First-principles data

Compound	Space group	System	Method	Remark	Result	measured
Sr4Hf3O10	I4/mmm	(110) plane strained biaxially by -0.5%	PBEsol	-	atomic volume 14.2 A^3/atom	-
Zn2SeS	Pmc21	-	GW (G₀W₀@PBEsol)	-	calculated band gap 2.66 eV	-
Mg3Pb5S8	R3m	on the lattice of Mg3Cd5S8	PBEsol	-	hole effective mass (harmonic mean over directions) 0.625 m_0	-
Ca2BiSbO6	C2/m	-	PBEsol	-	atomic volume 13.9 A^3/atom	-
Rb2AgAuH6	I4/mmm	-	r2SCAN	-	atomic volume 16.1 A^3/atom	-
Cd5Se4Te	Immm	-	PET-OMat-S (machine-learned potential)	-	minimum optical phonon frequency ω_min at the Γ point (imaginary modes negative) -41.40 cm^-1	-
NaUO4	R-3m	(0001) plane strained biaxially by +3.6%	HSE12s	-	density of electronic states g(E) within roughly 0.2 eV on either side of the Fermi level 0.189 states/eV per atom; strain energy per atom 28.81 meV per atom; mean in-plane stress (negative in compression) 9.130 GPa	-
ZrW2MoSe3S5	Pm	+1% [100] uniaxial strain, lateral dimensions fixed	GFN1-xTB (tight binding)	doubtful: it relaxed to a cell whose proportions differ from the given one's by over 8%	calculated band gap 0.07 eV	-
Sr2AgO2I	R-3m	-	SevenNet-l3i5+D3(BJ) (machine-learned potential)	-	formation energy from the elements -1.99 eV per atom	-
C3H9ClSi	P2_1/m	-	MGGAC	doubtful	hole effective mass (harmonic mean over directions) 2.238 m_0	-
Mn2CoGe	P4/mmm	(001) plane strained biaxially by -1.5%	HSE06	doubtful: it relaxed to a cell whose proportions differ from the given one's by over 8%	atomic volume 14.6 A^3/atom	-
InPS2Se2	P1	-	evGW0@r2SCAN	-	calculated lowest direct bandgap 3.362 eV	-
Nb6CrOsRu4	Immm	-	PET-OMat-S (machine-learned potential)	-	formation energy from the elements -0.16 eV per atom	-
BaGe4O9	P321	-0.8% biaxial strain in the (11-20) plane	HSE03	-	calculated band gap 4.98 eV	-
Zn2SnGeO6	R3	-	LDA	-	calculated lowest direct bandgap 1.457 eV	-
BaPb	P-1	-	HSE06	-	calculated band gap 0.00 eV	-
Rb2KAu3Sb2	R-3m	-	MACE-MPA-0 (machine-learned potential)	-	bulk modulus K 22 GPa	-
Bi2O2Te	I4/mmm	+3% shear, axes [100] and [001]	HSE06	-	calculated lowest direct bandgap 1.723 eV; strain energy per atom 1.532 meV per atom; shear stress τ 0.806 GPa	-
LiNiGa6	P4/mmm	-	r2SCAN+SOC	-	density of electronic states g(E) within roughly 0.2 eV on either side of the Fermi level 0.303 states/eV per atom	-
As4Se2S3	C2/c	uniaxial strain ε = -2.4% along [100]	HSE06+D3(BJ)	-	calculated band gap 1.29 eV	-
IrNi5	P-62m	(0001) plane strained biaxially by +1.5%	PBEsol	-	net magnetic moment μ 0.68 μB/atom	-
Mn3Si2Te6	P-31c	at a pressure of 4.5 GPa	PBEsol	not the ground state	density of electronic states g(E) within roughly 0.4 eV on either side of the Fermi level 0.609 states/eV per atom; spin polarization near the Fermi level -13.70 %; maximum local spin moment 3.252 μ_B	Mn3Si2Te6 (P-31c) at ambient pressure: ordered moment = 4.55 μB (for Mn, neutron diffraction)
TaVN	P4/nmm	-	r2SCAN+rVV10	-	density of electronic states g(E) within roughly 0.2 eV on either side of the Fermi level 0.459 states/eV per atom	-
Nb8V	I4/mmm	-2.4% uniaxial strain along [001]	r2SCAN	-	average lateral strain 0.897 %	-
Ti3Sn	Pm-3m	-	PBEsol	-	density of electronic states g(E) within roughly 0.2 eV on either side of the Fermi level 1.465 states/eV per atom; VRH shear modulus G 36.44 GPa; VRH-averaged elastic modulus E 99.53 GPa; C11 132.0 GPa; C12 118.9 GPa; C44 92.49 GPa	-
1T-ZrS2	P-3m1	-	rev-vdW-DF2	-	C33 40.05 GPa; C44 11.12 GPa; Poisson's ratio (Hill) 0.216	-
Ni2Mo2Si3Ge	P4mm	-	PBEsol	-	atomic volume 12.8 A^3/atom	-
Sr2Cu2ZnO2Se2	I4/mmm	-	PBEsol	-	VRH shear modulus G 40.36 GPa; VRH-averaged elastic modulus E 104.1 GPa; C11 167.9 GPa; C12 72.35 GPa; C13 49.37 GPa	-
PbTa7O9	P4/mmm	-	OFR2	-	density of electronic states g(E) within roughly 0.4 eV on either side of the Fermi level 0.230 states/eV per atom	-
W2TiSi2C5	P3m1	-	PET-OMat-S (machine-learned potential)	-	VRH shear modulus G 55.89 GPa; VRH-averaged elastic modulus E 153.2 GPa; C11 300.5 GPa; C12 131.8 GPa; C13 132.4 GPa; C33 391.8 GPa	-
SO2	Aea2	at 6 GPa	r2SCAN+D3(BJ)	-	calculated band gap 2.12 eV	-
TaMnGe	P-62m	-	r2SCAN	-	density of electronic states g(E) within roughly 0.2 eV on either side of the Fermi level 0.822 states/eV per atom; spin polarization near the Fermi level -36.35 %; maximum local spin moment 2.899 μ_B	-